Computed values

cesium manganese phosphide (CsMn2P2) [I4/mmm, no. 139], (101) slab, 3.6 Å thick film / DFT-LDA / largest single-site spin moment (m_max) 2.965 μB
potassium sodium telluride (KNaTe) [Pnma, no. 62], (001) slab, 18.8 Å thick film / PET-OMat-S (machine-learned potential) / surface energy 0.26 J/m^2
cobalt nickel silicide (CoNi3Si2) [P21/m, no. 11], (010) slab, 7.3 Å thick film / MACE-MPA-0 (machine-learned potential) / surface energy 2.15 J/m^2
L21 MnRh2Ge(110), 4.3 Å thick film / DFT (r2SCAN) / mean density of states in a window of roughly ±0.2 eV centred on EF 0.530 states/eV per atom / DOS spin polarization near EF -2.05 % / largest single-site spin moment (m_max) 4.110 μB
NiAl [R-3m], (11-20) surface, 8.2 Å film / DFT-LDA / WF 4.37 eV [observed: NiAl (Pm-3m): work function 4.8 eV (single crystal, (110) face)]
Sc3InN4 [R-3m], (11-20) surface, 6.5 Å film / DFT (PBE) / computed VBM–CBM gap 0.99 eV
indium gallium oxide (InGaO3) [R-3, no. 148], (0001) slab, 9.4 Å thick film / DFT (PBEsol) / surface energy 1.17 J/m^2
BC8, 2D sheet, closely spaced impurity pair / RPBE (remark: doubtful: it includes the strain energy of another functional's geometry) / E(pair) − E(isolated defects) 1.024 eV
In2Ga2Se3Te [P3m1] / SCAN (remark: doubtful: it includes the strain energy of another functional's geometry) / formation energy per atom -0.50 eV per atom
Mo4Se5Te3 [P3m1], Sb substituting for Te (site 2 of 3), 1 in 9 / SevenNet-l3i5+D3(BJ) (machine-learned potential) / substitutional energy 0.49 eV
Cd4HgZnSe3Te3 [Cm] / DFT (r2SCAN) / density 5.962 g/cm³ / average nearest-neighbor distance 2.665 Å / cell parameter a 16.53 Å / b-axis lattice constant 4.436 Å / c-axis lattice parameter 10.54 Å / β angle of the conventional unit cell 105.6 deg
AgSbTeSe [I-4m2, no. 119] / DFT (PBEsol) / formation energy per atom -0.06 eV per atom
titanium tantalum carbide (TiTaC2) [R-3m, no. 166], substitutional N impurity at the C site, 1 in every 14 substituted / DFT (r2SCAN) / mean density of states in a window of roughly ±0.4 eV centred on EF 0.291 states/eV per atom
Fe-Pt-Pd-Ni compound Fe2Pt3PdNi2 [Cmmm, no. 65], substitutional Co impurity at the Fe site, 25% Co substitution / DFT (PBE) / mean density of states in a window of roughly ±0.4 eV centred on EF 1.045 states/eV per atom / DOS spin polarization near EF -54.41 % / total spin moment per cell 17.69 μB / largest single-site spin moment (m_max) 3.199 μB
rutile GeO2 [P42/mnm], (100) surface, 4.4 Å film / TPSS / electron affinity 5.75 eV
vanadium monoboride (VB), slab model of the (110) surface, approx. thickness 8 Å, Ta instead of the outermost V / WC / WF 4.40 eV
In2Ga3P2Sb3 [Imm2, no. 44] / DFT (r2SCAN) / average distance between Ga and its 4 nearest neighbours 2.560 Å
PtZnO2 [P4/nmm], sheet, 3 layers / HSE06@PBE / computed VBM–CBM gap 2.18 eV
Bi3SbSTe5 [P1, no. 1], neutral Bi vacancy (site 3 of 3), 30-atom supercell, referenced to the pure elements / PBE+D3 (remark: doubtful: it includes the strain energy of another functional's geometry) / formation enthalpy 2.09 eV
S-phase MgCuAl2, substitutional Li impurity at the Mg site, 1 in every 12 substituted / DFT (PBEsol) / substitutional energy -0.01 eV
Ti-Au compound TiAu2, slab model of the (001) surface, approx. thickness 13 Å, Hg instead of the outermost Au / DFT (r2SCAN) / WF 4.47 eV
hafnium zirconium oxide (HfZr3O8) [Pmm2, no. 25], neutral Hf antisite on the Zr site (site 1 of 2), 24-atom supercell, referenced to the pure elements / MACE-MPA-0+D3(BJ) (machine-learned potential) / formation enthalpy -0.62 eV
NbGeSb [P4/nmm], (100) surface, 7.4 Å film / PET-OMat-S (machine-learned potential) / surface energy 1.40 J/m^2
RuCuAl2 [P4/mmm] / DFT (PBE) / mean density of states in a window of roughly ±0.4 eV centred on EF 0.308 states/eV per atom
beryllium zinc selenide (BeZnSe2) [P3m1, no. 156], (11-20) slab, 5.8 Å thick film / RPBE / computed direct band gap 2.923 eV
SnGeSiN4 [Cm, no. 8], neutral Ge antisite on the Sn site, 28-atom supercell, referenced to the pure elements / vdW-DF (remark: doubtful: it includes the strain energy of another functional's geometry) / formation enthalpy -1.35 eV
lithium copper cobalt oxide (Li4CuCoO4) [P2/m, no. 10] / PBE+U / largest single-site spin moment (m_max) 0.880 μB
indium aluminum nitride (InAl3N4) [P3m1, no. 156] / DFT (PBEsol) / formation energy per atom -1.06 eV per atom
InGaNAs [P3m1, no. 156], substitutional S impurity at the As site, 11.1% S substitution / DFT (PBE) / mean density of states in a window of roughly ±0.4 eV centred on EF 0.264 states/eV per atom
zirconia (ZrO2) [Pca21, no. 29], (100) slab, 5.3 Å thick film / DFT (PBE) / VBM depth below vacuum 7.38 eV
GeSi7 [R3, no. 146], -1.5% biaxial epitaxial strain on (0001), i.e. {111} referred to the cubic parent cell / rSCAN / mean density of states in a window of roughly ±0.4 eV centred on EF 0.098 states/eV per atom
SrCa [P4/mmm], (110) surface, 17.3 Å film / r2SCAN+D4 / WF 2.60 eV